{"formula": "As1 S2 Sb1 Sc4", "sg": "R-3m, rhombohedral", "case": "superlattice period 1 + 1", "xc": "PET-OMat-S (machine-learned potential)", "Voigt–Reuss–Hill shear modulus [GPa]": 49.45, "VRH Young's modulus [GPa]": 123.5, "C11 [GPa]": 141.0, "C12 [GPa]": 44.12, "C13 [GPa]": 58.21, "C33 [GPa]": 134.9}
{"formula": "VPdPt intermetallic", "sg": "Pmmm, orthorhombic", "case": "superlattice period 1 + 1", "xc": "r2SCAN", "average volume per atom [Å³ per atom]": 14.2}
{"formula": "SiS2", "case": "sheet", "xc": "HSE12s", "computed bandgap [eV]": 2.29}
{"formula": "Al2 B2 N3 Sb1", "sg": "R3m, rhombohedral", "xc": "GAM", "electronic DOS in a window of about ±0.4 eV centered on the Fermi energy [states/eV per atom]": 0.104}
{"formula": "ReMoB2", "sg": "I-4m2", "case": "1 + 1 superlattice", "xc": "MACE-MPA-0 (machine-learned potential)", "bulk modulus K [GPa]": 407}
{"formula": "L12 Pt3Ag", "sg": "Pm-3m", "xc": "HSE06", "computed bandgap [eV]": 0.00}
{"formula": "Ge1 Si2 Sn1", "sg": "P-4m2, tetragonal", "case": "superlattice period 1 + 1", "xc": "WC", "average volume per atom [Å³ per atom]": 24.1}
{"formula": "Ga2 O8 P1 V1", "sg": "P-4, tetragonal", "case": "superlattice period 1 + 1", "xc": "r2SCAN", "lowest photon energy hν with α ≥ 10 μm⁻¹ [eV]": 4.167, "optical reflectivity at a wavelength of 589 nm [%]": 7.389, "index of refraction at 589 nm": 1.747, "absorption index k at 589 nm": 0.000, "index of refraction at 193 nm": 1.597, "absorption index k at 193 nm": 0.498}
{"formula": "L10 NiFe", "xc": "PET-OMat-S (machine-learned potential)", "bulk modulus K [GPa]": 172}
{"formula": "In2 S1 Se1", "case": "2D slab, bilayer, 0° twist, S at the hollow site", "xc": "r²SCAN+D3(BJ)", "computed Eg (direct) [eV]": 1.656}
{"formula": "rubidium silver gold carbide Rb₂AgAuC₄", "sg": "P-4m2, tetragonal", "case": "superlattice period 2 + 2", "xc": "PET-OMAD-S (machine-learned potential)", "ΔHf [eV per atom]": 0.37}
{"formula": "Nb₂Fe intermetallic", "sg": "I4/mmm, tetragonal", "xc": "PBEsol+DMFT", "largest local d moment surviving at long times in the paramagnet [Bohr magnetons]": 0.687, "max. instantaneous d moment [Bohr magnetons]": 1.878, "mass enhancement factor": 1.703}
{"formula": "Ni₃Pt intermetallic", "sg": "I4/mmm, tetragonal", "xc": "r2SCAN", "average volume per atom [Å³ per atom]": 11.9}
{"formula": "CaMgSn2O6", "sg": "Amm2", "case": "1 + 1 superlattice", "xc": "HSE06", "crystallographic density Dx [g/cm^3]": 5.729, "average nearest-neighbor distance [Å]": 2.085, "lattice parameter along the a axis [Å]": 7.457, "lattice parameter b [Å]": 3.072, "c [Å]": 10.07, "Ca–neighbour distance averaged over the 8 closest atoms [Å]": 2.458}
{"formula": "Zr2TaBi", "sg": "P4/mmm", "xc": "WC", "electronic DOS in a window of about ±0.4 eV centered on the Fermi energy [states/eV per atom]": 0.744}
{"formula": "Co2 Mn2 Pb1 Sn1 Zr2", "sg": "Pmn2₁, orthorhombic", "case": "superlattice period 2 + 2", "xc": "r2SCAN", "electronic DOS in a window of about ±0.4 eV centered on the Fermi energy [states/eV per atom]": 0.766, "spin polarization around the Fermi energy [%]": -68.38, "maximum atom-resolved spin moment [Bohr magnetons]": 3.704}
{"formula": "UAsSe", "sg": "P4/nmm", "xc": "LDA", "remark": "doubtful: it includes the strain energy of another functional's geometry", "ΔHf [eV per atom]": -0.87}
{"formula": "C2 Ge1 Sn1 V4", "sg": "P-6m2, hexagonal", "case": "superlattice period 1 + 1", "xc": "PBEsol", "average volume per atom [Å³ per atom]": 12.3}
{"formula": "zinc-blende ScN", "sg": "F-43m", "experiment": "ScN (Fm-3m): formation enthalpy -285 kJ/mol (298 K)", "xc": "SevenNet-0 (machine-learned potential)", "ΔHf [eV per atom]": -1.69}
{"formula": "Mg2Ag3In", "sg": "P-3m1", "xc": "r2SCAN", "average volume per atom [Å³ per atom]": 18.5}
{"formula": "SnPbO2", "sg": "Pbcm", "case": "2 + 2 superlattice", "xc": "evGW0@PBEsol", "computed bandgap [eV]": 2.08}
{"formula": "MnRhZn₂ intermetallic", "sg": "P4/mmm, tetragonal", "xc": "HSEsol", "total magnetic moment per atom [Bohr magnetons per atom]": 1.10}
{"formula": "FrKAg2Te2", "sg": "P-3m1", "xc": "PET-MAD-S 1.6 (machine-learned potential)", "ΔHf [eV per atom]": -0.75}
{"formula": "manganese cobalt aluminum germanide Mn₂Co₄AlGe", "sg": "P4/nmm, tetragonal", "case": "superlattice period 2 + 2", "xc": "PET-OMat-S (machine-learned potential)", "bulk modulus K [GPa]": 212}
{"formula": "Bi1 Li2 Sb1 Sr2 Te6", "sg": "Pm, monoclinic", "case": "superlattice period 1 + 1", "xc": "r2SCAN", "CBM effective mass [m_0]": 0.22}
{"formula": "Pb3 S1 Se1 Sn1 Te2", "sg": "Cm, monoclinic", "case": "superlattice period 1 + 1", "xc": "r2SCAN", "Se–neighbour distance averaged over the 6 closest atoms [Å]": 3.122, "S–neighbour distance averaged over the 6 closest atoms [Å]": 3.065}
{"formula": "Ag2In2SeSTe2", "sg": "R3m", "case": "2 + 2 superlattice", "xc": "PBEsol", "average volume per atom [Å³ per atom]": 29.6}
{"formula": "rock-salt ZnTe", "sg": "Fm-3m", "experiment": "ZnTe (F-43m): formation enthalpy -119 kJ/mol, or -0.618 eV per atom (at 298 K)", "xc": "PBEsol", "ΔHf [eV per atom]": -0.16}
{"formula": "NbCrB3", "sg": "Amm2", "case": "1 + 1 superlattice", "xc": "PBEsol", "average volume per atom [Å³ per atom]": 8.9}
{"formula": "As1 Bi1 In1 P1", "sg": "P3m1, trigonal", "case": "superlattice period 3 + 3", "xc": "PBEsol", "ΔHf [eV per atom]": 0.08}
{"formula": "Ca1 Ge1 Ni2 Si1", "sg": "P4/nmm, tetragonal", "xc": "HISS", "computed bandgap [eV]": 0.00}
{"formula": "Rh₄Cu intermetallic", "sg": "I4/mmm, tetragonal", "xc": "TM", "electronic DOS in a window of about ±0.4 eV centered on the Fermi energy [states/eV per atom]": 1.319}